| compound | symmetry | case | experiment | method | remark | atomic volume [Å³/atom] |
|---|---|---|---|---|---|---|
| tetragonal Pt3AuZn4 | No. 123 | - | - | PET-OMAD-S (machine-learned potential) | - | 14.3 |
| La4Au3Ge | Pmm2 | - | - | GGA-PBEsol | - | 26.6 |
| monoclinic MgZn3Hg2Te6 | No. 5 | +0.8% isotropic strain within the (001) plane | - | r2SCAN meta-GGA | - | 31.8 |
| Sc6Se5 | C2/m | - | - | r2SCAN meta-GGA | - | 21.3 |
| Ir3Fe3Pd | Cmcm | - | - | GGA-PBEsol | - | 13.0 |
| orthorhombic La2Cd6SiGe | No. 38 | - | - | HISS | - | 23.6 |
| AgC2N3 | Pnma | +1.5% biaxial strain in the (001) plane | unstrained AgC2N3 (Pnma): volume = 14.53 Å³/atom (diffraction) | SevenNet-l3i5 (machine-learned potential) | doubtful: it relaxed to a cell whose proportions differ from the given one's by over 8% | 18.4 |
| tetragonal Co4Pd4PtNi4 | No. 87 | - | - | GGA-PBEsol | - | 12.2 |
| VNi2Si | P21/m | - | - | r2SCAN meta-GGA | - | 11.4 |
| cubic Co | No. 223 | - | Co (Fm-3m): volume = 11.13 Å³/atom (291 K, diffraction) | SevenNet-l3i5 (machine-learned potential) | - | 11.1 |
| tetragonal Rh8Co | No. 139 | at 8 gigapascals | - | GGA-PBEsol | - | 12.9 |
| cubic Sr2HgGe | No. 225 | - | - | PET-OMAD-S (machine-learned potential) | - | 28.6 |
| Nb2AlN | P63/mmc | +2.4% biaxial strain in the (10-10) plane | - | r2SCAN meta-GGA | - | 14.3 |
| hexagonal Co7Ag | No. 187 | ε_[11-20] = +1.2%, uniaxial | - | EAM (force field) | - | 12.0 |
| Au2CuSn | Fm-3m | at 6 GPa | - | LAK | - | 17.9 |
| tetragonal HfZr3O8 | No. 89 | - | - | GGA-PBEsol | - | 10.9 |